formula & space group & system & functional & remark & result & observed \\
\hline
Li2ZnB2O5 & P1 & - & r²SCAN & - & ρ_calc 3.09 g/cc; signed distance to the hull of all other phases (positive above) 34 meV/atom; cohesive energy of the solid 5.46 eV per atom & - \\
TlZnVO4 & P6_3, no. 173 & - & r²SCAN & - & ρ_calc 5.36 g/cc; signed distance to the hull of all other phases (positive above) 5 meV/atom; cohesive energy of the solid 4.80 eV per atom & - \\
Mg2SiO4 & Fddd & - & r²SCAN & - & net magnetization 0.0 μB per atom & - \\
Rb2NaGdF6 & Fm-3m, no. 225 & - & GGA-PBE & - & net magnetization 0.7 μB per atom & - \\
KAgSe & Pnma, no. 62 & - & r2SCAN+rVV10 & - & volume 24 Å³ per atom & KAgSe (P4/nmm): volume 25.84 Å³/atom (diffraction) \\
PbLuAgF6 & P-3, no. 147 & - & PBE0 & - & volume 14 Å³ per atom & - \\
BaCrPa2N5 & Immm, no. 71 & - & r²SCAN & - & heat of formation -1.6 eV per atom & - \\
Ba4SbI5 & Cmmm & - & DD-r2SCANH with spin-orbit coupling & - & calculated electronic band gap 2.2 eV & - \\
Fe2O(PO4) & I4_1md, no. 109 & - & r2SCAN+U & - & largest atomic magnetic moment 3.79 Bohr magnetons; saturation magnetisation μ_0M_s 0.00 T; energy change from FM to the most stable non-FM ordering -53 meV per magnetic atom & Fe2O(PO4) (Pnma): ordered moment 4.22 μB (for Fe, the larger of two iron sites, at 12.1 K) \\
LaFe5As3 & P21/m & - & r²SCAN & - & ρ_calc 7.37 g/cc; cohesive energy of the solid 4.34 eV per atom; N(EF) 0.398 per eV per atom & - \\
CsRu(PO4)2 & C2/m & - & r2SCANh & - & heat of formation -2.0 eV per atom & - \\
La2Ga2VO7Br & P4bm & - & r2SCAN+U & - & calculated Eg^dir 1.94 eV & - \\
Cu11O6 & C2/m, no. 12 & - & r²SCAN & the magnetic order is undecided & largest atomic magnetic moment 0.08 Bohr magnetons; saturation magnetisation μ_0M_s 0.03 T; abs((N_↑ − N_↓)/(N_↑ + N_↓)) at EF 36 %; energy change from FM to the most stable non-FM ordering 1 meV per magnetic atom & - \\
MnTc2N3 & P4/mmm & - & r²SCAN & - & calculated electronic band gap 0.0 eV & - \\
beta-CsCoO2 & - & - & r2SCAN+U & - & calculated electronic band gap 1.8 eV & - \\
Mn3PtB2 & Amm2 & - & r²SCAN & - & volume 11 Å³ per atom & - \\
Mg5Ni3Sb & C222, no. 21 & NSP calculation & r²SCAN & - & ρ_calc 4.61 g/cc; cohesive energy of the solid 2.98 eV per atom; N(EF) 0.301 per eV per atom & - \\
NaMnTiBr6 & P312, no. 149 & - & r2SCAN+U+rVV10 & - & heat of formation -1.4 eV per atom & - \\
Ca2Zr2Co3Si3 & P4/nmm & - & r²SCAN & the magnetic order is undecided & net magnetization 0.0 μB per atom & - \\
KCaO6(O2) & I-4c2, no. 120 & compare: mixture & LDA against the same mixture & - & LDA energy relative to the mixture of competing phases 144 meV/atom & - \\
LaMnCuGe2 & I-4m2 & - & r²SCAN & - & heat of formation -0.6 eV per atom & - \\
LuCuBeS3 & Cmc2_1, no. 36 & - & HSE & - & calculated electronic band gap 2.5 eV & - \\
NO2Cl & P212121 & element: Cl & r2SCAN+D4 & - & Cl EFG Vzz 42.50 10²¹ V/m²; chlorine quadrupole asymmetry parameter 0.15; ³⁵Cl NQCC 83.95 MHz; ³⁵Cl NQR frequency 42.14 MHz & - \\
SrI2 & P-3m1 & - & PBEsol's harmonic phonons & - & zero-point renormalization of the band gap at fixed lattice parameters -97 meV; phonon-induced band gap shift at 300 K excluding thermal expansion -215 meV & - \\
Li2AlCrO4 & P2/m, no. 10 & double counting: following, kelvin: 600 & PBEsol+DMFT at 600 K & - & minimum of the magnetic-ion character at the VBM and at the CBM (DMFT, 0 if gapless or if the gap is set by a wide band) 80 %; mean long-time local moment on chromium in dynamical mean-field theory 2.9 Bohr magnetons & - \\
Mg(SO3F)2·4H2O & C2/m & - & DD-r2SCANH & - & calculated electronic band gap 10.7 eV & - \\
Fr2CdNiF6 & Fm-3m, no. 225 & - & r2SCAN+U & - & ρ_calc 7.28 g/cc; signed distance to the hull of all other phases (positive above) 36 meV/atom & - \\
ReNiIr & P21/m & - & r²SCAN & - & net magnetization 0.0 μB per atom & - \\
K7AsTe2 & P6_3/mmc, no. 194 & - & GGA-PBE & - & ρ_calc 2.30 g/cc; signed distance to the hull of all other phases (positive above) 13 meV/atom; cohesive energy of the solid 2.13 eV per atom & - \\
Zr2TaB6 & P6/mmm & - & GGA-PBE & - & ρ_calc 8.00 g/cc; signed distance to the hull of all other phases (positive above) 1 meV/atom; cohesive energy of the solid 7.36 eV per atom; N(EF) 0.21 per eV per atom & - \\
RbKFe2O4 & C222_1, no. 20 & transition: Curie & r2SCAN fit to orders & - & θCW (fit to energies of magnetic configurations) -2083 K; magnon bandwidth W from a fit to the energies of magnetic configurations 193 meV & - \\
CsCrF3 & C2/c & - & r2SCAN+U+rVV10 & - & ρ_calc 4.33 g/cc; signed distance to the hull of all other phases (positive above) 96 meV/atom & - \\